Calculated properties

At the DFT (LDA) level, FeAsSe (P21/c) shows a calculated band-gap energy of 0.45 eV. As measured, it has a band gap of 0.6 eV (Arrhenius slope of resistivity).

At the DFT-r2SCAN level, the (1 0 1) facet of lutetium silver telluride (LuAgTe2) (P-42_1m, tetragonal) (7.7 Å thin film) shows a calculated band-gap energy of 1.70 eV.

At the revTPSS level, the (110) surface of TiSnS4 (Imma) (5.0 Å film) shows a calculated band-gap energy of 1.03 eV.

According to DSH, calcium magnesium sulfide (Ca2MgS3) (Immm, orthorhombic) has a calculated band-gap energy of 4.33 eV.

According to HISS, cesium strontium tin selenide (Cs2SrSn2Se4) (C2/m, monoclinic) has a calculated band-gap energy of 1.35 eV.

According to DFT-PBEsol, the intermetallic Zr3RuZn2(10-10) surface (P-3m1, trigonal) (12.0 Å thin film) has a calculated band-gap energy of 0.00 eV.

At the DFT-r2SCAN level, the intermetallic Ti5Ni3(1 1 0) surface (P4/mmm, tetragonal) (10.5 Å thin film) shows a calculated band-gap energy of 0.00 eV.

At the HSEsol level, the intermetallic HfTa4Ir5(1 1 0) surface (P4/mmm, tetragonal) (6.1 Å thin film) shows a calculated band-gap energy of 0.00 eV.

At the DFT-r2SCAN level, rhombohedral BaCeO3 (R-3c) shows a calculated band-gap energy of 2.47 eV. In experiments on BaCeO3 (Pnma), the band gap is 4.1 eV (optical absorption).

According to DFT-r2SCAN, the (1 0 0) facet of strontium vanadium oxide (SrV3O8) (C2/m, monoclinic) (4.3 Å thin film) has a calculated band-gap energy of 0.42 eV.

According to DFT-HSE06, intermetallic TaNbCr2Mo8 (C2/m, monoclinic) has a calculated band-gap energy of 0.00 eV.

According to DFT-HSE06, a (10-10) film of Sr2CaAg6 (about 7 Å thick ({11-20} on the underlying hexagonal axes), with Au for the outermost Ag) has a calculated band-gap energy of 0.00 eV.

At the DFT-HSE06 level, intermetallic Mo5Al3 (I4/mcm, tetragonal) shows a calculated band-gap energy of 0.00 eV.

According to DFT-HSE06, the intermetallic W4Rh5Zn(1 0 1) surface (P4/mmm, tetragonal) (8.2 Å thin film) has a calculated band-gap energy of 0.00 eV.

According to DFT-PBEsol, the La3Si2C2(1 0 0) surface (I4/mmm, tetragonal) (7.6 Å thin film) has a calculated band-gap energy of 0.00 eV.

According to DFT-HSE06, the MoSi2-type Au2Al(1 0 1) surface (I4/mmm, tetragonal) (9.3 Å thin film) has a calculated band-gap energy of 0.00 eV. Experiment gives bulk Au2Al (phase not stated) a band gap of 0 eV (metallic, no gap).

According to HSEsol, the intermetallic Co5Pt2(0 0 1) surface (C2/m, monoclinic) (17.1 Å thin film) has a calculated band-gap energy of 0.00 eV.

According to OFR2, Mo2CuAl3 (P63/mmc) has a calculated band-gap energy of 0.00 eV.

According to HSEsol, SrRu2SiP (I4mm, tetragonal) has a calculated band-gap energy of 0.00 eV.

At the HISS level, the (100) surface of Ga4GeSb2Te (I-42m) (9.0 Å film) shows a calculated band-gap energy of 0.58 eV.

At the DFT-HSE06 level, the (1 0 0) facet of strontium palladium gold arsenide (SrPdAuAs2) (P4/nmm, tetragonal) (8.9 Å thin film) shows a calculated band-gap energy of 0.00 eV.

According to DFT-HSE06, a slab cut parallel to the (100) plane of intermetallic Co3Pt2Ni4 (~11 Å thick, indexed on the ordered crystal's axes, outermost Ni replaced by Fe) has a calculated band-gap energy of 0.00 eV.

According to DFT-HSE06, a slab cut parallel to the (110) plane of intermetallic VPt8 (with a thickness of about 12 Å) has a calculated band-gap energy of 0.00 eV.

At the DFT-HSE06 level, a slab cut parallel to the (11-20) plane of potassium copper chloride (KCuCl2) (~10 Å thick, indexed on the ordered crystal's axes, outermost K replaced by Cs) shows a calculated band-gap energy of 4.68 eV.

At the DFT-r2SCAN level, the intermetallic Sc4ZrRu5(1 0 1) surface (P4/mmm, tetragonal) (12.5 Å thin film) shows a calculated band-gap energy of 0.00 eV.

At the GAM level, the intermetallic Ba3Ag5(1 1 0) surface (Cmcm, orthorhombic) (8.9 Å thin film) shows a calculated band-gap energy of 0.00 eV.

At the GW (G0W0 from r2SCAN) level, cesium cadmium telluride (Cs2CdTe2) (Ibam, orthorhombic) shows a calculated band-gap energy of 3.32 eV.

At the DFT-HSE06 level, a (101) film of Nb8Ru (about 9 Å thick ({310} on the underlying cubic axes), with Zr for the outermost Nb) shows a calculated band-gap energy of 0.00 eV.

According to DFT-PBEsol, the (1 0 0) facet of barium zinc oxide (BaZnO2) (Pna2_1, orthorhombic) (12.6 Å thin film) has a calculated band-gap energy of 1.81 eV.

According to rev-vdW-DF2, intermetallic Rh2SnPb3 (Fmm2, orthorhombic) has a calculated band-gap energy of 0.00 eV.

According to DFT-HSE06, a slab cut parallel to the (11-20) plane of calcium lanthanum phosphide (CaLa2P) (~8 Å thick, indexed on the ordered crystal's axes, outermost Ca replaced by Ba) has a calculated band-gap energy of 0.00 eV.

At the DFT (LDA) level, Y2BiPS2 (P-4m2, tetragonal) shows a calculated band-gap energy of 0.00 eV.